When MnGeSeTe [R3m, #160] is calculated with MACE-MPA-0 (machine-learned potential) (remark: not the ground state; without LO-TO splitting), the highest zone-center phonon is 163 cm⁻¹.

We ran LDA on LiRh [P$\bar{6}$m2, #187] (-1% biaxial strain in the (0001) plane) (remark: without LO-TO splitting) and found that its highest zone-center phonon is 468 cm⁻¹.

When InGa$_{2}$As$_{3}$ [Imm2, #44] (+0.5% biaxial strain in the (010) plane) is calculated with GFN1-xTB (tight binding) (remark: without LO-TO splitting), the highest zone-center phonon is 251 cm⁻¹.

When Sr$_{2}$TiCrO$_{6}$ [P4/mmm, #123] is calculated with SevenNet-0 (machine-learned potential) (remark: without LO-TO splitting), the highest zone-center phonon is 523 cm⁻¹.

We ran SevenNet-l3i5 (machine-learned potential) on rhombohedral bismuth [R$\bar{3}$m, #166] (at 6 GPa) (remark: without LO-TO splitting) and found that its highest zone-center phonon is 77 cm⁻¹. When Bi (rhombohedral, R-3m) at ambient pressure is measured, the highest zone-centre phonon is 90 cm⁻¹ (single crystal, 300 K, Raman scattering).

When a nanosheet of InSe (indium monoselenide) is calculated with RPBE (remark: without LO-TO splitting), the highest zone-center phonon is 209 cm⁻¹.

We ran MACE-MPA-0+D3(BJ) (machine-learned potential) on α-beryllium iodide (remark: without LO-TO splitting) and found that its highest zone-center phonon is 518 cm⁻¹.

We ran EAM (force field) on FeCoPdNi [Pmmm, #47] (remark: without LO-TO splitting) and found that its highest zone-center phonon is 268 cm⁻¹.

We ran GGA-PBE on zinc-blende GaSb [F-43m] (+1% uniaxial strain along [111]) (remark: without LO-TO splitting) and found that its highest zone-center phonon is 211 cm⁻¹. Experimentally, GaSb (F-43m) has a highest zone-centre phonon of 226 cm⁻¹ (by Raman scattering, on a bulk sample).

When TlInAsCl [Fmmm] is calculated with LDA (remark: without LO-TO splitting), the highest zone-center phonon is 222 cm⁻¹.

When Ba2YTaO6 [Fm-3m] (+2% uniaxial strain along [110], other dimensions held) is calculated with GGA-PBE (remark: without LO-TO splitting), the highest zone-center phonon is 774 cm⁻¹.

When PtCuAl4 [P4/mmm] is calculated with SevenNet-l3i5 (machine-learned potential) (remark: without LO-TO splitting), the highest zone-center phonon is 343 cm⁻¹.

We ran rVV10 on SnZnS$_{2}$ [P$\bar{6}$m2, #187] (remark: without LO-TO splitting) and found that its highest zone-center phonon is 347 cm⁻¹.

When B2 cesium bromide is calculated with LDA (remark: without LO-TO splitting), the highest zone-center phonon is 87 cm⁻¹. As measured, CsBr (Pm-3m) has a highest zone-centre phonon of 76.39 cm⁻¹ (measured phonon dispersion).

We ran SevenNet-0 (machine-learned potential) on LuSc$_{3}$Ga$_{2}$Al$_{2}$O$_{12}$ [R3, #146] (-1.2% uniaxial strain along [0001]) (remark: without LO-TO splitting) and found that its highest zone-center phonon is 687 cm⁻¹.

We ran SevenNet-0 (machine-learned potential) on ordered In$_{0.5}$Ga$_{0.5}$Sb [P3m1, #156] (-2% biaxial strain in the (0001) plane) (remark: without LO-TO splitting) and found that its highest zone-center phonon is 177 cm⁻¹.

We ran SCC-DFTB (tight binding) on hcp Ag [P63/mmc] (-3% biaxial strain in the (0001) plane, other dimensions held) (remark: without LO-TO splitting) and found that its highest zone-center phonon is 111 cm⁻¹.

When ordered In$_{0.75}$Ga$_{0.25}$P$_{0.25}$Sb$_{0.75}$ [Pmm2, #25] (+0.75% biaxial strain in the (001) plane) is calculated with MACE-MPA-0 (machine-learned potential) (remark: without LO-TO splitting), the highest zone-center phonon is 276 cm⁻¹.

When ordered AlP$_{0.25}$As$_{0.75}$ [Pmm2, #25] is calculated with GGA-PBE (remark: without LO-TO splitting), the highest zone-center phonon is 403 cm⁻¹.

We ran PBE+D3(BJ) on 1T-VTe2 [P-3m1] (remark: without LO-TO splitting) and found that its highest zone-center phonon is 291 cm⁻¹.

When ordered SnZr$_{0.5}$Ti$_{0.5}$O$_{3}$ [P4mm, #99] is calculated with GGA-PBE (remark: without LO-TO splitting), the highest zone-center phonon is 783 cm⁻¹.

When ordered Mg$_{0.5}$Hg$_{0.5}$S [R3m, #160] (-1.6% uniaxial strain along [11-20]) is calculated with LDA (remark: without LO-TO splitting), the highest zone-center phonon is 346 cm⁻¹.

We ran SevenNet-0 (machine-learned potential) on ordered Mg$_{0.5}$Cd$_{0.5}$B$_{2}$C$_{2}$ [P2/m, #10] (remark: without LO-TO splitting) and found that its highest zone-center phonon is 1116 cm⁻¹.

When Mg2ZnO3 [P-3m1] (-2.4% biaxial strain in the (0001) plane, other dimensions held) is calculated with GGA-PBEsol (remark: without LO-TO splitting), the highest zone-center phonon is 651 cm⁻¹.

When ordered InSe$_{0.5}$S$_{0.5}$ [P2$_{1}$/m, #11] is calculated with PET-OMAD-S+D3(BJ) (machine-learned potential) (remark: without LO-TO splitting), the highest zone-center phonon is 293 cm⁻¹.

When ordered In$_{0.5}$Ga$_{0.5}$S$_{0.25}$Se$_{0.75}$ [P3m1, #156] is calculated with MACE-MPA-0+D3(BJ) (machine-learned potential) (remark: without LO-TO splitting), the highest zone-center phonon is 291 cm⁻¹.

We ran PET-OMAD-S (machine-learned potential) on ordered Al$_{0.75}$In$_{0.25}$P [P$\bar{4}$3m, #215] (-1% uniaxial strain along [001]) (remark: without LO-TO splitting) and found that its highest zone-center phonon is 422 cm⁻¹.

We ran MACE-MPA-0 (machine-learned potential) on MgLa [Pm$\bar{3}$m, #221] (on the lattice of MgY) (remark: without LO-TO splitting) and found that its highest zone-center phonon is 230 cm⁻¹.

We ran GGA-PBEsol on Tl2ClI [Amm2] (-4.5% uniaxial strain along [100], other dimensions held) (remark: without LO-TO splitting) and found that its highest zone-center phonon is 105 cm⁻¹.

When ordered Mg$_{2}$Sn$_{0.5}$Si$_{0.5}$O$_{4}$ [C2/m, #12] is calculated with SevenNet-0 (machine-learned potential) (remark: without LO-TO splitting), the highest zone-center phonon is 669 cm⁻¹.

When Ge$_{5}$Sn [P$\bar{6}$2m, #189] is calculated with MACE-MPA-0 (machine-learned potential) (remark: without LO-TO splitting), the highest zone-center phonon is 256 cm⁻¹.

We ran PET-OMat-S (machine-learned potential) on hexagonal NiSe [P63/mmc] (at 2.5 GPa) (remark: without LO-TO splitting) and found that its highest zone-center phonon is 233 cm⁻¹.